Computed values

Co(HSeO<sub>3</sub>)<sub>2</sub>·2H<sub>2</sub>O in P2<sub>1</sub>/c; r2SCAN+U+rVV10; conduction-band effective mass 2.40 mₑ
Tl<sub>3</sub>BeF<sub>5</sub> in I4/mcm; r2SCAN; conduction-band effective mass 0.56 mₑ
In<sub>2</sub>MoO<sub>4</sub>(TeO<sub>3</sub>)<sub>2</sub> in P2<sub>1</sub>/c; r2SCAN+rVV10; conduction-band effective mass 1.50 mₑ
aluminium cyclohexaphosphate (aluminum metaphosphate); r2SCAN; conduction-band effective mass 0.58 mₑ
Na2PdF4 in P21/c; r2SCAN; conduction-band effective mass 17.00 mₑ
LiCaGaP2 in C2/m; r2SCAN; conduction-band effective mass 0.37 mₑ
PbAcCuS<sub>3</sub> in P2<sub>1</sub>/m; r2SCAN+rVV10; conduction-band effective mass 0.95 mₑ
K<sub>2</sub>AsS<sub>3</sub> in C2/m; r2SCAN+rVV10; conduction-band effective mass 1.20 mₑ
MnIn2TeO8 in Cmmm; r2SCAN+U; conduction-band effective mass 4.80 mₑ
ammonium hexafluorotitanate in P-3m1; r2SCAN+rVV10; conduction-band effective mass 34.00 mₑ
TlZnSbF<sub>6</sub> in P3; r2SCAN; conduction-band effective mass 0.87 mₑ
CuInS2 in Pnma; r2SCAN; conduction-band effective mass 0.12 mₑ [measured: CuInS2 (I-42d): electron mass = 0.16 m_e]
Li<sub>3</sub>AgCl<sub>4</sub> in Pmn2<sub>1</sub>; r2SCAN; conduction-band effective mass 0.52 mₑ
K3(B12H12)Br in R-3m; r2SCAN; conduction-band effective mass 0.45 mₑ
CsBiCrCl<sub>6</sub> in C2; r2SCAN+U+rVV10; conduction-band effective mass 6.40 mₑ
CaMn<sub>3</sub>O<sub>6</sub> in P2<sub>1</sub>/c; r2SCAN+U; conduction-band effective mass 27.00 mₑ